Simulation summary

1. Pd2Au8InSn (P-1): DFT (r2SCAN) density of states within about 0.4 eV of the Fermi energy 0.304 states/eV per atom
2. MoP2 (Cmc21), at 12 GPa: rev-vdW-DF2 density of states within about 0.2 eV of the Fermi energy 0.160 states/eV per atom
3. C6H6N2OS2 (P21): r2SCAN+D3(BJ)-ATM average volume per atom 11.3 Å3/atom; vs measured: volume = 11.79 Å³/atom (203 K, diffraction)
4. IrFeBi$_2$O$_8$ (Cmmm): DFT (r2SCAN) formation energy from the elements -1.06 eV atom⁻¹
5. Ag$_3$AsS$_4$ (Pmn2$_1$), under 2 GPa: hybrid DFT (HSE06) largest As–ligand distance in the first coordination shell 2.178 angstrom, ΔV/V$_0$ -3.814 %
6. Ru$_4$NiGe$_5$ (C2/m): N12 formation energy from the elements -0.37 eV atom⁻¹
7. cubic SrTiO$_3$, [001], [110] shear strain component = +3%: vdW-DF-C09 directionally averaged hole effective mass (harmonic mean) 1.149 m_e, strain energy per atom 4.077 meV/atom, σ$_{shear}$ 3.679 GPa
8. YRhH6 (R-3m): DFT (r2SCAN) a-axis lattice constant 4.422 angstrom, unit-cell edge length c 11.62 angstrom, ρ 5.008 g/cm3, average distance from each atom to its closest neighbor 1.731 angstrom
9. WTa$_5$Ag$_2$ (P$\bar{4}$m2): DFT (r2SCAN) ρ 15.56 g/cm3, average distance from each atom to its closest neighbor 2.657 angstrom, a-axis lattice constant 5.196 angstrom, unit-cell edge length c 5.156 angstrom, mean bond length between the Ag site and its 12 nearest neighbours 2.898 angstrom
10. Ba2CdSeO6 (Fm-3m): DFT-PBEsol polycrystalline longitudinal sound velocity 5.570 km s⁻¹, transverse wave speed c$_T$ in a polycrystalline solid 3.060 km s⁻¹, elastic-constant Debye temperature T$_D$ 426.0 K
11. In$_3$Al$_2$P$_3$As$_2$ (R3m), (0001)-plane biaxial strain: -1.2%: DFT (r2SCAN) average volume per atom 24.1 Å3/atom
12. TiTa$_3$Co$_8$ (P3m1): DFT-PBEsol formation energy from the elements -0.28 eV atom⁻¹
13. SbSeBr (P63mc): rev-vdW-DF2 average volume per atom 29.8 Å3/atom
14. Zr6Al2PN (C2/m): DFT (r2SCAN) ρ 5.636 g/cm3, average distance from each atom to its closest neighbor 2.461 angstrom, a-axis lattice constant 11.67 angstrom, b-axis lattice constant 3.507 angstrom, unit-cell edge length c 9.306 angstrom, conventional unit-cell parameter β 91.10 deg
15. PdAgSn$_6$ (R$\bar{3}$): DFT-PBEsol density of states within about 0.2 eV of the Fermi energy 0.431 states/eV per atom, polycrystalline shear modulus in the Voigt-Reuss-Hill approximation 12.65 GPa, VRH Young's modulus 35.63 GPa, C$_{11}$ 92.48 GPa, C$_{12}$ 69.26 GPa, C$_{13}$ 56.62 GPa
16. Rb$_2$LaReN$_4$ (I$\bar{4}$), constrained to the K$_2$LaReN$_4$ lattice: DFT (r2SCAN) (remark: doubtful) directionally averaged hole effective mass (harmonic mean) 2.550 m_e
17. TaPtS$_4$ (P2/m): r2SCAN+rVV10 average volume per atom 20.0 Å3/atom
18. gamma-MnS, moments aligned ↑↑↓↓: PBEsol+SOC net magnetic moment μ 0.00 μB per atom
19. CuCd$_2$GaS$_4$ (I$\bar{4}$2m), uniaxially strained by -1.5% along [001], zero transverse strain: GLLB-SC CBM effective mass 0.17 m_e
20. CdHgSTe (P3m1), +1% biaxial strain in the (11-20) plane: DFT (LDA) strain energy per atom 1.255 meV/atom, mean in-plane stress σ$_∥$ (positive = tensile) 0.720 GPa
21. SnO$_2$ (C2/m): PBEsol+U theoretical VBM–CBM gap 1.35 eV; vs measured: SnO2 (P42/mnm): band gap = 3.5 eV (approximate)
22. CaZnOS (P6$_3$mc): TM average volume per atom 17.2 Å3/atom
23. Y$_4$PdAl$_3$ (Pmm2): DFT (r2SCAN) average volume per atom 24.3 Å3/atom
24. Kr (R$\bar{3}$m), under 8 GPa: r2SCAN+D4 enthalpy relative to the fcc phase -0.050 meV/atom